{"compound": "zincblende gallium mononitride", "system": "(110) surface plane, film thickness 6.4 Å", "method": "LAK", "ionization energy [eV]": 6.03, "experiment": "GaN (P63mc): ionisation energy 7.5 eV (p-type; sum of electron affinity and band gap)"}
{"compound": "Al2 Co1 Ni2 Ti1", "space_group": "Amm2, No. 38", "system": "(010) surface plane, film thickness 6.2 Å", "method": "SevenNet-l3i5 (machine-learned potential)", "surface energy [J/m2]": 1.58}
{"compound": "strontium dichloride (SrCl2)", "system": "(010)-oriented film, thickness ≈ 13 Å, F substituted for the outermost Cl", "method": "DFT (PBEsol)", "mean distance to the nearest neighbour [Å]": 2.696, "height between the outermost atoms [Å]": 11.17, "distance from a replaced site to the nearest atom of the rest of the film [Å]": 2.412}
{"compound": "Se1 Te3 W1 Zr1", "space_group": "P3m1, No. 156", "system": "Sb dopant on a Zr site, site fraction 1/4", "method": "rev-vdW-DF2", "substitution energy [eV]": 3.42}
{"compound": "RhCo", "space_group": "P-6m2", "method": "MACE-MPA-0 (machine-learned potential)", "elastic constant C44 [GPa]": 97.79}
{"compound": "C6 Mo1 Si5", "space_group": "Cm, No. 8", "system": "P dopant on a C site (site 6 of 6), site fraction 1/18", "method": "r2SCAN meta-GGA", "density of states within about 0.4 eV of the Fermi level [states/eV per atom]": 0.133}
{"compound": "Al2 Ga1 In1 N4", "space_group": "Cm, No. 8", "system": "(010) surface plane, film thickness 8.1 Å", "method": "PBE0@PBE", "ionization energy [eV]": 6.68}
{"compound": "Ba3 Cd1 Fe2 O6", "space_group": "C2/m, No. 12", "method": "r2SCAN meta-GGA", "remark": "doubtful", "density of states within about 0.4 eV of the Fermi level [states/eV per atom]": 0.144, "spin polarisation near the Fermi level [%]": -0.32}
{"compound": "Ge1 Ni1 Pt1 Si1", "space_group": "P21/m, No. 11", "system": "(010) surface plane, film thickness 5.4 Å", "method": "DFT (PBEsol)", "remark": "doubtful: it includes the strain energy of another functional's geometry", "surface energy [J/m2]": 1.60}
{"compound": "Al3 As1 P2", "space_group": "Imm2, No. 44", "system": "(100) surface plane, film thickness 3.9 Å", "method": "HSE06 hybrid DFT", "electron affinity [eV]": 3.43}
{"compound": "cubic BaCl2", "space_group": "Fm-3m", "system": "(110) surface, 15.5 Å film", "method": "PET-OMAD-S (machine-learned potential)", "surface energy [J/m2]": 0.26}
{"compound": "Mn3Co", "space_group": "Pm-3m", "method": "PET-OMat-S (machine-learned potential)", "transverse speed of sound in a polycrystal [km/s]": 3.549, "elastic Debye temperature [K]": 522.5}
{"compound": "Al1 As3 Ga2", "space_group": "Imm2, No. 44", "method": "HSE06@PBE", "computed smallest direct gap [eV]": 1.393}
{"compound": "Ba1 O2 Sr1", "space_group": "R-3m, No. 166", "system": "(11-20) surface plane, film thickness 5.7 Å", "method": "HSE06@PBE", "computed band gap [eV]": 2.28}
{"compound": "V2CB", "space_group": "P4/mmm", "method": "DFT-LDA", "density of states within about 0.2 eV of the Fermi level [states/eV per atom]": 0.470, "mean Fermi velocity [10⁵ m/s]": 3.644}
{"compound": "In2 S6 Zn3", "space_group": "P3m1, No. 156", "system": "Al dopant on a Zn site (site 3 of 3), site fraction 1/9", "method": "HSE06 hybrid DFT", "remark": "doubtful", "computed widest gap near the Fermi level [eV]": 0.405, "net spin moment of the cell [μB]": 0.500, "largest spin moment on one atom [μB]": 0.038, "experiment": "undoped In2 S6 Zn3 (P3m1): band gap 2.8 eV (optical absorption)"}
{"compound": "Co2 Rh1 Ru2", "space_group": "R3m, No. 160", "system": "(11-20) surface plane, film thickness 7.8 Å", "method": "DFT (PBEsol)", "mean distance to the nearest neighbour [Å]": 2.447, "distance between the film's outermost nuclei [Å]": 6.488, "shortest distance between two atoms [Å]": 2.379}
{"compound": "As1 Be1 Ge1 P1", "space_group": "R3m, No. 160", "system": "(11-20) surface plane, film thickness 9.5 Å", "method": "DFT (PBE)", "electron affinity [eV]": 4.93}
{"compound": "Eu1 Pb3 Te4", "space_group": "Pm-3m, No. 221", "method": "PBE0", "computed widest gap near the Fermi level [eV]": 1.772, "computed gap between filled and empty levels [eV]": 1.772, "largest spin moment on one atom [μB]": 6.715}
{"compound": "theta-aluminum(III) oxide", "system": "neutral missing Al atom (6-fold site), O-rich limit, 30-atom supercell", "method": "DFT (PBE)", "remark": "doubtful: it includes the strain energy of another functional's geometry", "defect formation energy [eV]": 4.92}
{"compound": "Fe1 Ni1", "space_group": "P-6m2, No. 187", "system": "(11-20) surface plane, film thickness 5.0 Å", "method": "DFT (PBE)", "surface energy [J/m2]": 2.18}
{"compound": "Sb2SeTe2", "space_group": "R3m", "system": "sheet, 2 layers", "method": "PBE+D3(BJ)", "cleavage energy [J/m2]": 0.50}
{"compound": "Mn1 Nb2 P2 Ti1", "space_group": "Pmn21, No. 31", "method": "MACE-MPA-0 (machine-learned potential)", "bulk modulus [GPa]": 184}
{"compound": "Au1 Cu1 Ni4 Sn2", "space_group": "R-3m, No. 166", "system": "Fe dopant on a Ni site (next to 1 Au, 3 Cu, 6 Ni and 4 Sn), 6.25% Fe-doped", "method": "DFT (PBEsol)", "density of states within about 0.4 eV of the Fermi level [states/eV per atom]": 0.589, "spin polarisation near the Fermi level [%]": -11.54, "net spin moment of the cell [μB]": 2.334, "largest spin moment on one atom [μB]": 2.019}